Simulation summary

With LDA, we obtain for TlY$_{2}$RbS$_{4}$ [P$\bar{6}$m2, no. 187] an atomic volume of 24.8 Å3/atom.
Calculations on silicon diselenide [Ibam, no. 72] (at 6 GPa) with LDA yield an atomic volume of 21.4 Å3/atom.
With HSE06, we obtain for MgCaS$_{2}$ [P4/mmm, no. 123] (+1.2% biaxial strain in the (001) plane) an atomic volume of 20.9 Å3/atom.
With revTPSS, we obtain for CdBa$_{2}$H$_{6}$ [P$\bar{3}$m1, no. 164] an atomic volume of 14.3 Å3/atom.
With HSE12s, we obtain for TlNa$_{2}$PSe$_{4}$ [I$\bar{4}$2m, no. 121] an atomic volume of 28.7 Å3/atom.
Calculations on Al$_{3}$Ga$_{2}$In$_{2}$P$_{7}$ [R3m, no. 160] with GFN1-xTB (tight binding) yield an atomic volume of 23.0 Å3/atom.
With SCAN+rVV10, we obtain for ReTaS$_{3}$Se [P3m1, no. 156] an atomic volume of 19.4 Å3/atom.
Calculations on Cr$_{8}$Mo [I4/mmm, no. 139] with HSE06 yield an atomic volume of 11.6 Å3/atom.
With r2SCAN, we obtain for BaAgAl [P4/nmm] an atomic volume of 29.8 Å3/atom.
Calculations on Sn$_{3}$Zn$_{4}$GeN$_{8}$ [P1, no. 1] with HSE06 yield an atomic volume of 12.9 Å3/atom.
With CHGNet 0.3.0 (machine-learned potential), we obtain for Pt$_{2}$Te [P6$_{3}$/mmc, no. 194] (+1.5% uniaxial strain along [1-100]) an atomic volume of 19.9 Å3/atom.
Calculations on BiSbTe$_{2}$Br$_{2}$ [Pm, no. 6] with r²SCAN+D3(BJ) yield an atomic volume of 35.1 Å3/atom.
With PBEsol, we obtain for 10H-zinc sulfide [P6$_{3}$mc, no. 186] an atomic volume of 19.2 Å3/atom. Experimentally, ZnS (P63mc) has a volume of 19.76 Å³/atom (10-layer polytype, diffraction).
With mBEEF, we obtain for hexagonal gadolinium oxysulfide [P$\bar{3}$m1, no. 164] an atomic volume of 17.1 Å3/atom. In the lab, it shows a volume of 17.15 Å³/atom (293 K, diffraction).
Calculations on dihafnium nitride [Pnnm, no. 58] with MACE-MPA-0 (machine-learned potential) yield an atomic volume of 15.4 Å3/atom.
Calculations on Zn$_{2}$BeSTe$_{2}$ [P6$_{3}$mc, no. 186] (+3% biaxial strain in the (11-20) plane) with PBEsol yield an atomic volume of 23.9 Å3/atom.
With vdW-DF-C09, we obtain for InAlLa$_{2}$Sr$_{4}$O$_{2}$ [I4/mmm, no. 139] an atomic volume of 26.2 Å3/atom.
Calculations on CaCs$_{2}$ClI$_{3}$ [Immm, no. 71] with MACE-MPA-0 (machine-learned potential) yield an atomic volume of 47.7 Å3/atom.
Calculations on GeIBr$_{2}$ [C2/m, no. 12] (at 2 GPa) with r²SCAN+D3(BJ) yield an atomic volume of 32.8 Å3/atom.
Calculations on tantalum pentoxide [Cmmm, no. 65] (+1.2% biaxial strain in the (100) plane) with HSE06 yield an atomic volume of 13.9 Å3/atom. Experiment gives unstrained Ta2O5 (Pmmm) a volume of 12.73 Å³/atom (diffraction).
Calculations on Ti4CuInC2 [P-6m2] with HSE03 yield an atomic volume of 14.0 Å3/atom.
With SevenNet-0+D3(BJ) (machine-learned potential), we obtain for In3GaSe3S [Cm] (+1.5% uniaxial strain along [001]) an atomic volume of 27.6 Å3/atom.
With MACE-MPA-0 (machine-learned potential), we obtain for LuCo2Ge2 [I4/mmm] (+1.5% uniaxial strain along [001]) an atomic volume of 15.5 Å3/atom.
With PBEsol, we obtain for TiFe4Pd [F-43m] (remark: doubtful) an atomic volume of 12.1 Å3/atom.